First-principles data

- Tl₂Zn₃RuF₁₂ (thallium zinc ruthenium fluoride) (#166): r²SCAN volume 16 Å³ per atom
- SnN2I2 (C2/m): r²SCAN+rVV10 volume 34 Å³ per atom
- BaAcNpN₄ (barium actinium neptunium nitride) (#107): r²SCAN volume 18 Å³ per atom
- NaIn₂AcBr₆ (sodium indium actinium bromide) (#146): r²SCAN+rVV10 volume 37 Å³ per atom
- AgPuF₆ (silver plutonium fluoride) (#148): r²SCAN volume 18 Å³ per atom
- YSc₂In₃Se₆ (yttrium scandium indium selenide) (#12): r²SCAN+rVV10 volume 26 Å³ per atom
- Ag₂I₂Cl₅ (#12): r²SCAN+rVV10 volume 32 Å³ per atom
- Mg6Pd2Au (P42/mnm): r²SCAN volume 18 Å³ per atom
- intermetallic LaScMg₂Ag₄ (#166): r²SCAN volume 22 Å³ per atom
- Ba4PIBr2 (P2/m): r²SCAN+rVV10 volume 37 Å³ per atom
- Cs2LiH3 (Cmcm): r²SCAN volume 24 Å³ per atom
- InSbBr₄ (#15): r²SCAN+rVV10 volume 34 Å³ per atom
- Sr₃Ir₄Ge₄ (strontium iridium germanide) (#71): r²SCAN volume 21 Å³ per atom
- intermetallic Ca₂Ir₂Ga₃ (#12): r²SCAN volume 20 Å³ per atom
- Th₂Te₃O₁₁ (#14): r²SCAN volume 14 Å³ per atom; vs measured: volume = 13.53 Å³/atom (293 K, diffraction)
- LaUMoO₆ (lanthanum uranium molybdenum oxide) (#163): r²SCAN+U volume 15 Å³ per atom